Calculated properties

Within HSE06@PBE, ordered W0.5Mo0.5O3 [Cmcm] (ordered Cmcm structure with 100% unlike-atom pairs) (remark: doubtful: the cells may differ in a second way, such as a distortion that only some of them made, so their differences needn't come from the stated change) is found to have a computed band gap of 1.49 eV.
tetragonal perovskite lead(II) titanate was studied in PBE+rVV10L (remark: doubtful: it relaxed to a cell whose proportions differ from the given one's by over 8%), where its computed band gap equals 1.74 eV.
Within HSE06@PBE, ordered AlP0.5As0.5 [P-4m2] is found to have a computed band gap of 1.91 eV.
Within PBEsol, alpha-gallium sesquioxide (at 6 GPa) is found to have a computed band gap of 2.64 eV. In experiments on Ga2O3 (α, corundum, R-3c) at ambient pressure, the band gap is 5.1 eV.
Within WC, MgMn [Pm-3m] (fixed LiMg cell) is found to have a computed band gap of 0.00 eV.
Within LDA, ordered Sr0.5Ca0.5TiO3 [I-42m] (at 4 GPa) is found to have a computed band gap of 2.27 eV.
Within PBE, Pb4SSeTe2 [Pmm2] (-1.6% biaxial strain in the (010) plane) is found to have a computed band gap of 0.36 eV.
Rb2CdHfSe4 [P-6m2] (biaxially strained by +0.75% in the (0001) plane) was studied in PBE, where its computed band gap equals 0.00 eV.
ordered In0.5Ga0.5As0.5Sb0.5 [P3m1] was studied in PBE+D3(BJ), where its computed band gap equals 0.00 eV.
ordered GeS0.25Se0.75 [Pm] (-1% axial strain in the [001] direction) was studied in rev-vdW-DF2, where its computed band gap equals 0.84 eV. As measured, GeS0.25Se0.75 (alloy, Pnma) has a band gap of 1.27 eV (nanostructure, diffuse reflectance).
Ge3S2Te [P-3m1] was studied in HSE03, where its computed band gap equals 0.40 eV.
PtGeSe2 [P4mm] was studied in HSEsol (remark: doubtful: the step to a band edge, which was taken from another method's bands, may not hold here), where its computed band gap equals 0.00 eV.
Within GW (G0W0 from PBE), CsCl-type rubidium chloride is found to have a computed band gap of 7.51 eV. Measurements on RbCl (NaCl type, Fm-3m) find a band gap of 8.2 eV.
Within SCAN, LaZn2 [Imma] is found to have a computed band gap of 0.00 eV.
HgGaS2Cl [P2/m] was studied in PBE0@PBE, where its computed band gap equals 2.23 eV.
Al3PAs2 [Imm2] was studied in PBE+D3, where its computed band gap equals 1.45 eV.